Simulation summary

Crystal, Symmetry, Case, Functional, Remark, V/N [Å³ per atom], experiment
tetragonal ordered In0.5Al0.5Si, "P4/mmm, no. 123", -, r²SCAN-L, -, 19.0, -
monoclinic ordered InP0.25As0.75, "Pm, no. 6", -, PBEsol, -, 27.5, -
CeCoSi3, Fmm2, -, SevenNet-l3i5 (machine-learned potential), -, 16.1, -
Fe2InPb, Imm2, -, r2SCAN, -, 19.4, -
wurtzite ZnTe, P63mc, -, AM05, -, 28.2, volume 27.59 Å³/atom (diffraction)
tetragonal PbCsBr3, "I4/mcm, no. 140", -, optB88-vdW, -, 40.1, "PbCsBr3 (Pnma): volume 39.66 Å³/atom (293 K, diffraction)"
monoclinic SnGa2Te4, "C2/m, no. 12", -, HSE12s, doubtful: this method may have relaxed the cell to another structure than the given one, 33.8, -
triclinic ordered CuGa0.5Al0.5Se0.5S1.5, "P1, no. 1", -, HSE06, -, 19.6, -
orthorhombic ordered NbAs0.125P0.875, "Cmm2, no. 35", "biaxial ε∥ = +0.8%, (010) plane", HSE06, -, 16.0, -
rhombohedral ordered Hg0.2Zn0.8S0.2Te0.8, "R3m, no. 160", -, HSEsol, -, 27.3, -
Rb3Al2GaBi3H3, R3, +1% uniaxial strain along [1-100], SevenNet-0+D3(BJ) (machine-learned potential), -, 28.7, -
Ba2Sr2Ti2Te7Se, P1, -, PBEsol, -, 34.2, -
cubic TiZr3C, "Pm-3m, no. 221", -, r2SCAN, -, 19.0, -
MgSO4, I-4, -, HSE06, -, 17.6, "MgSO4 (Pnma): volume 11.39 Å³/atom (300 K, diffraction)"
rhombohedral Ca2AsPS6, "R3, no. 146", "biaxial ε∥ = +0.5%, (0001) plane", LDA, -, 22.6, -
monoclinic Mg2PbSnSeTe3, "Pm, no. 6", -, BEEF-vdW, -, 35.0, -